First-principles data

| compound | space group | system | functional | remark | result | measured |
|---|---|---|---|---|---|---|
| PtFe | Pm-3m | - | GGA-PBE | not the ground state | net spin moment 1.7 Bohr magnetons per atom | PtFe (P4/mmm): saturation moment per atom 1.7 μB (magnetization) |
| trigonal B2NAs | No. 156 | - | SevenNet-0 (machine-learned potential) | doubtful: it relaxed to a cell whose proportions differ from the given one's by over 8% | atomic volume 9 A^3/atom | - |
| orthorhombic NiCo2B | No. 62 | (001) biaxial strain, ε = +1.5% | GGA-PBEsol | - | lattice parameter a 5.231 Å; lattice parameter b 6.626 Å; lattice constant c 4.230 Å; ρ_calc 8.488 g cm⁻³; average distance from each atom to its closest neighbor 2.020 Å; distance from nickel to the closest atom in its first coordination shell 2.014 Å | - |
| cubic Ca3PbSe | No. 221 | pressurized to 1 GPa | PET-OMAD-S (machine-learned potential) | - | polycrystalline longitudinal elastic wave velocity vl 4.021 km s⁻¹; S-wave velocity of the polycrystalline material 2.340 km s⁻¹; Debye temperature (elastic) 245.5 K | - |
| rhombohedral lithium bismuthate | No. 167 | pressurized to 2.5 GPa | revTPSS | doubtful | hole effective mass (harmonic mean over directions) 2.614 mₑ | - |
| tetragonal Fe3Ni2 | No. 139 | - | GGA-PBEsol | - | atomic volume 11 A^3/atom | - |
| orthorhombic nickel monosilicide | No. 59 | -1.5% uniaxial strain parallel to [100] | r²SCAN | - | softest optical mode frequency at q = 0 (negative if unstable) 180.7 cm⁻¹ | - |
| rutile (titania) | - | - | rev-vdW-DF2 | - | atomic volume 11 A^3/atom | volume 10.41 Å³/atom (diffraction) |
| Cd2Zn2S3Se | P3m1 | +1.5% biaxial strain in the (0001) plane | Stillinger-Weber (force field) | - | atomic volume 23 A^3/atom | - |
| monoclinic Sc2TiSiO7 | No. 8 | (001) biaxial strain, ε = -1.2% | PET-MAD-S 1.6 (machine-learned potential) | - | E(ε) − E(0) 2.598 meV atom⁻¹; avg. in-plane stress (+ = tension) -2.866 GPa | - |
| monoclinic Hf3VS8 | No. 10 | - | PBE+D3(BJ) | - | atomic volume 20 A^3/atom | - |
| cubic Si7C | No. 215 | - | r²SCAN | - | lattice parameter a 5.169 Å; ρ_calc 2.508 g cm⁻³; average distance from each atom to its closest neighbor 2.130 Å; distance from carbon to the closest atom in its first coordination shell 2.015 Å; longest C–X distance (X = first-shell neighbor) 2.015 Å | - |
| ZrS | P4/nmm | -2.25% biaxial strain in the (001) plane | rev-vdW-DF2 | doubtful | E(ε) − E(0) 14.31 meV atom⁻¹ | - |
| trigonal Cu4InGa3O8 | No. 164 | - | GGA-PBEsol | - | CBM effective mass 0.54 mₑ | - |
| monoclinic AuInBr4 | No. 12 | - | LDA | doubtful: it includes the strain energy of another functional's geometry | formation enthalpy -0.7 eV atom⁻¹ | - |
| tetragonal cupric iodide | No. 137 | - | rVV10 | - | density of states within about 0.2 eV of the Fermi energy 1.098 states/eV per atom; G_VRH 6.99 GPa; Hill-averaged Young's modulus 19.03 GPa; elastic constant C11 38.03 GPa; elastic constant C12 17.44 GPa; elastic constant C13 18.66 GPa | - |
| rhombohedral MnCo3PbSi3 | No. 146 | - | optB88-vdW | - | computed E_gap 0.0 eV | - |
| cubic LiCdAuSn | No. 216 | - | PET-MAD-S 1.6 (machine-learned potential) | - | softest optical mode frequency at q = 0 (negative if unstable) 87.73 cm⁻¹ | - |
| tetragonal La2TiInO6 | No. 123 | - | GGA-PBEsol | - | atomic volume 13 A^3/atom | - |
| cubic perovskite lead metastannate | No. 221 | - | LAK | - | K0 168 GPa | - |
| orthorhombic La2PdCoSi4 | No. 38 | pressurized to 4 GPa | MACE-MPA-0 (machine-learned potential) | - | atomic volume 18 A^3/atom | - |
| Ga5Sc3N8 | P3m1 | - | GGA-PBE | without LO-TO splitting | maximum zone-center phonon frequency (no LO-TO splitting) 686 cm⁻¹ | - |
| Y4Al4Ge3Si | Amm2 | +3% biaxial strain in the (001) plane | PET-MAD-S 1.6 (machine-learned potential) | - | E(ε) − E(0) 18.36 meV atom⁻¹; avg. in-plane stress (+ = tension) 4.592 GPa | - |
| tetragonal Ga3AsSb2 | No. 119 | (001) biaxial strain, ε = +1.5% | LDA | - | lattice parameter a 4.251 Å; lattice constant c 17.40 Å; ρ_calc 5.573 g cm⁻³; average distance from each atom to its closest neighbor 2.556 Å; distance from arsenic to the closest atom in its first coordination shell 2.504 Å; longest As–X distance (X = first-shell neighbor) 2.504 Å | - |
| LiAgClBr | P4/mmm | - | GGA-PBEsol | - | computed E_gap 0.9 eV | - |
| δ-tungsten mononitride | - | - | CHGNet 0.3.0 (machine-learned potential) | - | softest optical mode frequency at q = 0 (negative if unstable) 227.8 cm⁻¹ | - |
| tetragonal RuIr | No. 123 | - | GGA-PBE | - | atomic volume 14 A^3/atom | - |
| orthorhombic WCr2B3 | No. 63 | - | r²SCAN | - | density of states within about 0.4 eV of the Fermi energy 0.571 states/eV per atom | - |
| monoclinic ordered Hf0.5Zr0.5O2 | No. 11 | +1% strain along [100], no Poisson relaxation | LDA | - | CBM effective mass 0.83 mₑ | - |
| cubic perovskite SRO | - | - | LDA | not the ground state | net spin moment 0.2 Bohr magnetons per atom | SrRuO3 (orthorhombic): saturation moment per atom 0.28 μB (low temperature) |
| TaWN2 | P4/mmm | on the lattice of TaNbN2 | LDA | - | density of states within about 0.2 eV of the Fermi energy 0.563 states/eV per atom | - |
| monoclinic W2MoGeSi5 | No. 8 | (100) biaxial strain, ε = +3% | r²SCAN+rVV10 | - | density of states within about 0.2 eV of the Fermi energy 0.093 states/eV per atom | - |